Simulation summary

rhombohedral LiBaB9O15 (space group R-3c), structure from r2SCAN relaxation by r2SCAN0 => calculated lowest direct bandgap 8.42 eV
hexagonal yttrium manganite (space group P6_3cm) by r2SCAN+D4 => magnetization M 0.27 Bohr magnetons per atom; vs experimental value: YMnO3 (hexagonal, P63cm): saturation moment per atom = 0.04 μB (in a saturating field, average per Mn over oxygen-deficient strained film on Al2O3 with coexisting ferromagnetic and antiferromagnetic regions, SQUID magnetometry)
Rb2Cu2TiS4 (space group P42/mcm) by BLYP => volume per atom 25.5 Å³/atom; vs experimental value: volume = 22.95 Å³/atom (153 K, diffraction)
lacunar spinel GaV4S8 (space group F-43m) by r2SCAN => lattice parameter along the a axis 9.715 angstrom; vs experimental value: a = 9.661 Å (diffraction)
K3Ta2AsSe11 (space group Cc) by vdW-DF2 => lattice parameter along the a axis 15.522 angstrom, b 13.421 angstrom, c-axis length 10.345 angstrom, angle β between lattice vectors a and c 101.01 °
cubic LaIn3 (space group Pm-3m) by revPBE+D3 => E_form -0.52 eV atom⁻¹; vs experimental value: formation enthalpy = -49.94 kcal/mol, or -0.5414 eV/atom (AuCu3 type, 298 K, DTA)
trirutile zinc tantalate by r2SCAN (remark: of the electrons alone, at long wavelengths) => optical refractive index 2.26, Δn 0.0793
AlB2-type vanadium diboride (space group P6/mmm) by r2SCANh => elastic stiffness constant C33 553 GPa, elastic stiffness constant C44 245 GPa, elastic stiffness constant C66 309 GPa
rutile-type ruthenium dioxide by B3LYP => calculated lowest direct bandgap 0.85 eV
tetragonal LaCuOS (lanthanum copper oxysulfide) (space group P4/nmm) by PBE => lattice parameter along the a axis 3.994 angstrom, c-axis length 8.561 angstrom; vs experimental value: a = 3.996, c = 8.517 Å (powder, X-ray diffraction)
triclinic Tl4Ta2S11 (space group P-1) by r2SCAN0 => calculated band gap 3.16 eV
trigonal Pd3P2S8 (palladium thiophosphate) (space group P-3m1) by PBE => lattice parameter along the a axis 7.255 angstrom, c-axis length 7.619 angstrom; vs experimental value: a = 6.836, c = 7.239 Å (trigonal, single crystal)